Calculated properties

When Au2SrSnO4 (P-3m1) (+2.4% biaxial strain in the (10-10) plane) is calculated with DFT-LDA (remark: doubtful: the average over energy may be far from the value at the Fermi level itself, and can even change the other way), the density of states N(E) averaged over approximately EF ± 0.2 eV is 0.693 states/eV per atom. We ran DFT (PBE) on a 2D form of Mo3Nb2VS12 (isotropic in-plane strain of -1.5%) and found that its WF is 5.97 eV. We ran GW (G0W0@LDA) on fluorite CaF2 (biaxially strained by -3% in the (001) plane) and found that its computed minimum direct band gap is 11.43 eV. As measured, unstrained CaF2 (Fm-3m) has a smallest direct gap of 12.1 eV (far-UV reflectance). When La3Sc2N5 (C2/m) (+1% biaxial strain in the (001) plane) is calculated with DFT (PBEsol), the volume is 15.5 Å^3/atom. We ran rigid-ion Morse (force field) on Al2O3 (R-3, no. 148) (biaxially strained by -0.8% in the (0001) plane) and found that its strain energy per atom is 2.213 meV atom⁻¹ and its ⟨σ∥⟩ (tension positive) is -5.200 GPa. When rhombohedral Sb (P = 1.5 GPa) is calculated with LDA (VWN) (remark: doubtful: the k-mesh, or the interpolation on it, may be too coarse), the density of states N(E) averaged over approximately EF ± 0.2 eV is 0.083 states/eV per atom. We ran DFT (PBE) on La3Al (Pm-3m, no. 221) (keeping the La3In lattice) and found that its computed E_gap is 0.00 eV. Experiment gives unstrained La3Al (Pm-3m) a band gap of 0 eV (a metal, no gap). We ran PET-MAD-S 1.6 (machine-learned potential) on PtCu3Al6 (Pm, no. 6) (remark: without LO-TO splitting) and found that its ω_max(Γ) is 393 cm^-1. We ran DFT (PBE) on wurtzite BAs (biaxially strained by +1.2% in the (0001) plane) and found that its strain energy per atom is 4.369 meV atom⁻¹ and its ⟨σ∥⟩ (tension positive) is 4.065 GPa. When WTi3Te8 (Imm2, no. 44) is calculated with optB88-vdW, the ΔEf is -0.44 eV/atom. When Al2PAs (R3m) is calculated with DFT (r2SCAN), the ΔEf is -0.69 eV/atom. We ran DFT (PBE) on Sr2ZnN2 (I4/mmm, no. 139) and found that its volume is 19.4 Å^3/atom. In experiments on Sr2ZnN2 (I4/mmm), the volume is 19.24 Å³/atom (diffraction). We ran DFT-LDA on Ge3SSe2 (Immm, no. 71) and found that its K0 is 72 GPa. We ran MACE-MPA-0 (machine-learned potential) on FeCo2Sn3 (Cmmm, no. 65) and found that its K0 is 118 GPa. When Y2GeMoS8 (I-4m2, no. 119) is calculated with PET-OMat-S (machine-learned potential) (remark: without LO-TO splitting), the ω_max(Γ) is 491 cm^-1. We ran DFT (PBE) on Nb3W3C5 (Cm, no. 8) (biaxially strained by -1.6% in the (001) plane) and found that its volume is 11.5 Å^3/atom. We ran DFT-LDA on Pt3PdGeSi3 (Pm, no. 6) and found that its ΔEf is -0.65 eV/atom. When Ta2WMoS8 (Pmm2, no. 25) is calculated with PBE+D3(BJ), the ΔEf is -1.06 eV/atom. When Ti4PdPt3Sn4 (P-43m, no. 215) ([110], [001] shear strain component = +4.5%) is calculated with PET-MAD-S 1.6 (machine-learned potential), the strain energy per atom is 7.806 meV atom⁻¹ and the stress in shear is 2.813 GPa. When SiGeN2F2 (Cmmm, no. 65) is calculated with HSE06@PBE, the computed minimum direct band gap is 3.333 eV. We ran HSE06@PBE on Zr2GeSiO8 (I-4) and found that its computed E_gap is 6.03 eV. When Mg3Cd5 (P3m1, no. 156) (+3% uniaxial strain parallel to [1-100]) is calculated with DFT (PBEsol), the computed E_gap is 0.00 eV. We ran PBE+D3(BJ) on NbCl2Br2 (Cm, no. 8) (P = 1.5 GPa) and found that its cell parameter a is 11.68 Å, its lattice constant b is 6.899 Å, its unit-cell edge length c is 8.260 Å, its theoretical density is 4.351 g/cm^3, its average distance from each atom to its closest neighbor is 2.432 Å and its minimum first-shell coordination distance d_min of Br is 2.458 Å. When MgInAlO4 (R3m, no. 160) (P = 1.5 GPa) is calculated with DFT (PBE), the computed E_gap is 2.53 eV.